[DFT-PBEsol] LiSbO3 [R-3]: mean atomic volume = 11 Å3/atom; vs observed: LiSbO3 (Pnna): volume 10.78 Å³/atom (diffraction)
[MACE-MPA-0 (machine-learned potential)] AgNiCu2 [R-3m]: mean atomic volume = 13 Å3/atom
[SevenNet-0 (machine-learned potential)] Ge1 Hf1 Ni1 Si1 [Pmn2_1, #31], (010) in-plane biaxial strain of -1.2% (remark: doubtful: it relaxed to a cell whose proportions differ from the given one's by over 8%): mean atomic volume = 16 Å3/atom
[DFT-PBE] rutile HfO2 [P42/mnm], started as rutile: mean atomic volume = 13 Å3/atom; vs observed: HfO2 (P21/c): volume 11.53 Å³/atom (diffraction)
[WC] Ga2 In1 O6 Sc1 [R3, #146]: mean atomic volume = 11 Å3/atom
[PBE+rVV10L] Co1 Ru3 [Imm2, #44]: mean atomic volume = 13 Å3/atom
[DFT-PBEsol] S5 Ta1 V1 [P2_1/m, #11]: mean atomic volume = 26 Å3/atom
[DFT (LDA)] ordered In0.5Ga1.5NAs [Amm2, #38]: mean atomic volume = 17 Å3/atom
[PET-OMat-S (machine-learned potential)] ordered PtNiSi0.5Ge1.5 [Pm, #6]: mean atomic volume = 15 Å3/atom
[DFT-PBE] I1 Li1 Ni1 O6 [P312, #149]: mean atomic volume = 11 Å3/atom
[DFT-PBE] ordered Ta0.5Nb0.5VO5 [Pm, #6], (100) in-plane biaxial strain of +1%: mean atomic volume = 16 Å3/atom
[MACE-MPA-0 (machine-learned potential)] Bi1 La1 O6 Ru2 [R32, #155]: mean atomic volume = 13 Å3/atom
[DFT-PBE] N3 Nb1 Ta5 [Cm, #8], (001) in-plane biaxial strain of -1%: mean atomic volume = 13 Å3/atom
[PET-OMat-S (machine-learned potential)] C3 Mo1 N3 Ta5 [Imm2, #44]: mean atomic volume = 12 Å3/atom
[MACE-MPA-0 (machine-learned potential)] BaTiO3 (barium metatitanate) [Amm2, #38], (001) in-plane biaxial strain of +3%: mean atomic volume = 14 Å3/atom; vs observed: unstrained BaTiO3 (Amm2): volume 12.87 Å³/atom (diffraction)
[DFT-PBEsol] Al7 Cu1 [C2/m, #12], under 3 GPa: mean atomic volume = 15 Å3/atom
[DFT-r2SCAN] ordered Na0.5Li0.5LaHf2O6 [P1, #1]: mean atomic volume = 13 Å3/atom
[DFT-PBEsol] InGaPSb [R3m], +0.75% biaxial strain in the (0001) plane: mean atomic volume = 27 Å3/atom
[PET-OMAD-S (machine-learned potential)] ordered Hf0.5Ti0.5O2 [P4/nbm, #125]: mean atomic volume = 10 Å3/atom
[DFT-PBEsol] Ag1 O2 Y1 [R-3m, #166]: mean atomic volume = 14 Å3/atom
[DFT-PBE] antiperovskite Cr3PtN: mean atomic volume = 11 Å3/atom
[DFT-r2SCAN] C1 Cr1 Mo1 N1 [P-6m2, #187], under 8 GPa: mean atomic volume = 9 Å3/atom
[MACE-MPA-0 (machine-learned potential)] Cr2 Fe1 S2 Se2 [C2/m, #12], (001) in-plane biaxial strain of +0.8%: mean atomic volume = 18 Å3/atom
[DFT-PBEsol] ordered Hg0.5Zn0.5Te [P3m1, #156], uniaxial strain ∥ [0001]: +1.5%: mean atomic volume = 31 Å3/atom